Calculations on Al$_{3}$Pt$_{2}$Ru$_{2}$Ti (P4mm, No. 99) with WC (remark: doubtful: it includes the strain energy of another functional's geometry) yield a formation energy per atom of -0.86 eV per atom.

With HSE06+D3, we obtain for AlS (P6$_{3}$/mmc, No. 194) (at 6 GPa) a volume per atom of 19.2 A^3/atom.

Calculations on CuPdCa$_{2}$ (Fm$\bar{3}$m, No. 225) with revTPSS yield a volume per atom of 21.5 A^3/atom.

Calculations on TiLuN$_{2}$ (R$\bar{3}$m, No. 166) with HSE03 yield a volume per atom of 11.1 A^3/atom.

Calculations on Al$_{5}$P$_{4}$As (I$\bar{4}$m2, No. 119) (-3.6% uniaxial strain along [100], other dimensions held) with r2SCAN meta-GGA yield a mean nearest-neighbor separation of 2.345 Å, a minimum first-shell coordination distance d$_{min}$ of As of 2.395 Å and a distance from arsenic to the furthest atom in its first coordination sphere of 2.412 Å.

With r2SCAN+D3(BJ)-ATM, we obtain for CdZnMg$_{2}$Se$_{4}$ (Cm, No. 8) an electron effective mass of 0.17 m_0.

With DFT (PBEsol), we obtain for Sn$_{3}$Si$_{2}$ (R$\bar{3}$m, No. 166) a formation energy per atom of 0.12 eV per atom.

With DFT (PBEsol), we obtain for NiPtTi$_{2}$Ge$_{2}$ (R3m, No. 160) (+2% uniaxial strain along [0001]) (remark: without LO-TO splitting) a highest phonon wavenumber at q = 0 (without LO–TO splitting) of 288 cm-1.

Calculations on GaMn$_{2}$Si (Cmmm, No. 65) with MACE-MPA-0 (machine-learned potential) yield a volume per atom of 12.5 A^3/atom.

Calculations on Ga$_{2}$GeTe (I$\bar{4}$2d, No. 122) with HSE06 hybrid DFT yield a calculated band gap E$_{g}$ of 1.03 eV.

With r2SCAN meta-GGA, we obtain for TiBaF$_{6}$ (R$\bar{3}$m, No. 166) (+1.2% uniaxial strain along [11-20]) a volume per atom of 14.4 A^3/atom.

Calculations on merenskyite (PdTe$_{2}$) (-2.25% uniaxial strain along [0001], other dimensions held) with r2SCAN meta-GGA yield an electronic density of states near the Fermi level (within about 0.2 eV) of 0.470 states/eV per atom, an average Fermi velocity of 6.666 10⁵ m/s, an energy difference ΔE with respect to the unstrained lattice of 2.353 meV per atom and a uniaxial stress (tension positive) of -1.384 GPa.

Calculations on ZnFeY$_{2}$C (P4/mmm, No. 123) (+2.4% uniaxial strain along [110]) with vdW-DF3-opt1 yield a volume per atom of 17.6 A^3/atom.

Calculations on CoMnS$_{2}$ (P$\bar{4}$m2, No. 115) with HSE06 hybrid DFT yield an electronic density of states near the Fermi level (within about 0.2 eV) of 0.252 states/eV per atom and an average Fermi velocity of 3.544 10⁵ m/s.

With HSE06 hybrid DFT, we obtain for Al$_{5}$Ag (P$\bar{6}$2m, No. 189) a formation energy per atom of 0.08 eV per atom.

Calculations on Ruddlesden-Popper TiSr$_{2}$O$_{4}$ (+1.5% biaxial strain in the (110) plane, other dimensions held) with r2SCAN meta-GGA (remark: without LO-TO splitting) yield a highest phonon wavenumber at q = 0 (without LO–TO splitting) of 537 cm-1. Measurements on unstrained TiSr2O4 (I4/mmm) find a highest zone-centre phonon of 578 cm⁻¹ (powder, Raman).

Calculations on MgNa$_{2}$KH$_{5}$ (Immm, No. 71) with DFT (PBEsol) yield a volume per atom of 13.8 A^3/atom.

Calculations on AuCaBaP (F$\bar{4}$3m, No. 216) with DFT (PBEsol) yield an elastic stiffness coefficient c$_{44}$ of 12.69 GPa, a Poisson's ratio ν$_{H}$ in the Hill approximation of 0.325, a polycrystalline longitudinal sound velocity of 3.427 km/s, a polycrystalline shear wave velocity of 1.745 km/s and a Debye temperature (elastic) of 197.4 K.

With SevenNet-l3i5 (machine-learned potential), we obtain for Ga$_{5}$AlCo$_{4}$Rh$_{2}$ (I4/mmm, No. 139) a compression modulus of 191 GPa.

With HSE06 hybrid DFT, we obtain for Ag3SbS2Se2 (C2) a calculated band gap E$_{g}$ of 1.00 eV.

Calculations on Be2ZnHgS4 (P-42m) (-0.5% biaxial strain in the (001) plane) with r2SCAN meta-GGA yield a lowest optical phonon frequency at Γ (imaginary shown as negative) of 68.08 cm-1, a mean high-frequency relative permittivity of 5.918, a long-wavelength refractive index n$_{∞}$ averaged over polarisation directions of 2.433 and a Δn (n$_{e}$ − n$_{o}$) of 0.075.

Calculations on Li$_{2}$RbCsS$_{2}$ (P4mm, No. 99) with OFR2 (remark: doubtful) yield an electron effective mass of 0.67 m_0.

Calculations on MgAgYLa (P4mm, No. 99) with DFT (PBEsol) yield a compression modulus of 50 GPa.

With DFT (PBEsol), we obtain for ZnHfMg (I4mm, No. 107) a ρ(300 K) of 22.3 μΩ-cm.